| Compound | Space group | Theory | Computed VBM–CBM gap [eV] | lab value |
|---|---|---|---|---|
| ISb<sub>2</sub>Te | R-3m | HSE06 | 0.50 | - |
| Cd<sub>2</sub>K<sub>3</sub>O<sub>6</sub>Sb | C2/m | an optimally tuned hybrid with spin-orbit coupling | 4.08 | - |
| alpha-zinc orthovanadate | - | DD-r2SCANH with spin-orbit coupling | 5.07 | band gap = 2.96 eV (powder, UV-vis absorption edge with integrating sphere) |
| CuAlSeS | Cc | DD-RSH-CAM with spin-orbit coupling | 3.48 | - |
| BKMgO<sub>3</sub> | P2<sub>1</sub>3 | r2SCANh | 6.02 | - |
| Cd<sub>2</sub>CuGaS<sub>4</sub> | Cm | HSE06 | 1.27 | - |
| rocksaline MgMoN<sub>2</sub> | - | HSE06 | 1.22 | - |
| AlO<sub>6</sub>Ta<sub>2</sub> | Cmmm | r2SCANh | 1.14 | - |
| Bi<sub>4</sub>H<sub>2</sub>OSr<sub>8</sub> | I4/mmm | r2SCAN | 1.30 | - |
| Nb<sub>6</sub>O<sub>16</sub>Sr | Amm2 | HSE06 | 3.14 | - |
| GeO<sub>4</sub>Ti | Cmmm | HSE06 | 2.91 | - |
| BeN<sub>4</sub>Si<sub>2</sub>Zn | I-4 | QSGW | 6.36 | - |